| formula | symmetry | system | theory | remark | result | experimental value |
|---|---|---|---|---|---|---|
| WSSe | R3m | - | GFN1-xTB (tight binding) | - | elastic constant C33 82.17 GPa; elastic constant C44 21.98 GPa; Poisson's ratio (Hill average) 0.202 | - |
| Mn1 O6 Pt1 Sr2 | P4/mmm | - | DFT (LDA) | - | density of states within about 0.2 eV of the Fermi level 0.610 states/eV per atom; spin polarisation near the Fermi level 24.84 % | - |
| MgZnO2 | Pmc21 | +1.5% shear strain between [001] and [100] | DFT-PBEsol | - | mean distance to the nearest neighbour 1.967 Å; shortest distance from O to its first shell of neighbours 1.961 Å; longest distance from O to its first shell of neighbours 1.988 Å | - |
| rock-salt NaCl | Fm-3m | - | DFT-PBE | doubtful; without LO-TO splitting | top optical phonon 162 cm⁻¹ | NaCl (Fm-3m): highest zone-centre phonon = 164 cm⁻¹ (film, far-infrared transmission) |